Computed values

At the r2SCAN level, BaPd2Ga [R-3m] (-1% biaxial strain in the (0001) plane) (remark: doubtful) shows a unit-cell parameter c of 16.91 angstrom and a d_min(Ba–first shell) of 3.344 angstrom.

At the HSE06 level, LaPtSbO6 [P312] (-1.6% equibiaxial strain in (10-10)) shows a unit-cell parameter c of 5.118 angstrom, a crystallographic density Dx of 7.478 g/cm3, an average nearest-neighbour interatomic distance of 2.036 angstrom, a d_min(Pt–first shell) of 1.999 angstrom, a longest center-to-vertex distance in the Pt coordination polyhedron of 2.008 angstrom and a (10-10) out-of-plane strain of 1.538 %.

At the r2SCAN level, LaNaSeSO8 [P3m1] (remark: doubtful) shows a unit-cell parameter c of 7.346 angstrom and a mean distance between the sodium site and the 6 closest atoms of 2.345 angstrom.

According to HSE06, LiZnCdGaSe4 [I-4] (+1.5% equibiaxial strain in (110)) has a unit-cell parameter c of 11.47 angstrom, a crystallographic density Dx of 4.713 g/cm3, an average nearest-neighbour interatomic distance of 2.482 angstrom, a d_min(Li–first shell) of 2.567 angstrom, a longest center-to-vertex distance in the Li coordination polyhedron of 2.591 angstrom and a (110) out-of-plane strain of -1.194 %.

At the HSE06 level, Ba2MnO3 [P-3m1] shows a unit-cell parameter c of 8.950 angstrom, a crystallographic density Dx of 6.086 g/cm3, an average nearest-neighbour interatomic distance of 2.538 angstrom, a d_min(O–first shell) of 2.398 angstrom and a longest center-to-vertex distance in the O coordination polyhedron of 2.693 angstrom.

At the HSE06 level, NaZn4As3 [R-3m] (under uniaxial strain of +0.8% in the [11-20] direction) shows a unit-cell parameter c of 32.91 angstrom, a crystallographic density Dx of 5.117 g/cm3, an average nearest-neighbour interatomic distance of 2.556 angstrom, a d_min(Zn–first shell) of 2.454 angstrom, a longest center-to-vertex distance in the Zn coordination polyhedron of 2.639 angstrom and a mean transverse normal strain of -0.196 %. Measurements on unstrained NaZn4As3 (R-3m) find a = 4.169, c = 32.86 Å (200 K, diffraction).

According to r2SCAN, Nb2AlN [P63/mmc] (+2.4% equibiaxial strain in (10-10)) has a unit-cell parameter c of 14.79 angstrom, a crystallographic density Dx of 6.572 g/cm3, an average nearest-neighbour interatomic distance of 2.371 angstrom, a d_min(N–first shell) of 2.199 angstrom, a longest center-to-vertex distance in the N coordination polyhedron of 2.220 angstrom and a (10-10) out-of-plane strain of -1.999 %.

At the r2SCAN level, γ-MoC [P-6m2] (+2% uniaxial strain along [1-100]) shows a unit-cell parameter c of 2.810 angstrom, a crystallographic density Dx of 8.569 g/cm3, an average nearest-neighbour interatomic distance of 2.195 angstrom, a d_min(C–first shell) of 2.195 angstrom, a longest center-to-vertex distance in the C coordination polyhedron of 2.211 angstrom and a mean transverse normal strain of -0.394 %. In the lab, unstrained MoC (WC type, P-6m2) shows a density of 8.774 g/cm³ (298 K, theoretical, from lattice constants). In the lab, unstrained MoC (simple hexagonal, P-6m2) shows a = 2.9, c = 2.81 Å.

According to HSE06, LiAg2TaSe4 [I-4] (under uniaxial strain of -1.5% in the [100] direction) has a unit-cell parameter c of 11.75 angstrom, a crystallographic density Dx of 5.678 g/cm3, an average nearest-neighbour interatomic distance of 2.491 angstrom, a d_min(Li–first shell) of 2.558 angstrom, a longest center-to-vertex distance in the Li coordination polyhedron of 2.560 angstrom and a mean transverse normal strain of 0.604 %.

According to r2SCAN, ilmenite-type ZnGeO3 [R-3] (-1.5% biaxial strain in the (11-20) plane) has a unit-cell parameter c of 13.66 angstrom, a crystallographic density Dx of 6.354 g/cm3, an average nearest-neighbour interatomic distance of 1.888 angstrom, a d_min(O–first shell) of 1.857 angstrom, a longest center-to-vertex distance in the O coordination polyhedron of 1.998 angstrom and a (11-20) out-of-plane strain of 1.106 %. In experiments on ZnGeO3 (ilmenite type, high-pressure phase, R-3), a = 4.957, c = 13.86 Å.

At the r2SCAN level, Ba2CuInO3S [P4/nmm] (remark: doubtful: two programs disagree under PBEsol) shows a unit-cell parameter c of 16.33 angstrom.

According to PBEsol, BaCuSb [P63/mmc] (remark: doubtful) has a unit-cell parameter c of 9.410 angstrom. As measured, it has a = 4.614, c = 9.412 Å (BeZrSi type).